Task: estimate the LDA (VWN) result for CN3Zr6 (space group R3).
Answer: N(E) within ~0.2 eV of EF 0.622 states/eV per atom

Q: What does PBE+D4 give for KLiSe (space group P4/nmm) (uniaxially strained by +1.6% along [100])?
A: The average volume per atom is 24.3 Å³/atom.
Measurements on unstrained KLiSe (P4/nmm) find a volume of 24.62 Å³/atom (diffraction).

Task: estimate the LDA result for orthorhombic GeSe (ε_biax = +2% in the (100) plane).
Answer: minimum optical phonon frequency ω_min at the Γ point (imaginary modes negative) 32.82 cm^-1

Q: What does optB86b-vdW give for Co3GaMn3Sn (space group P4mm)?
A: The formation energy is 0.03 eV/atom.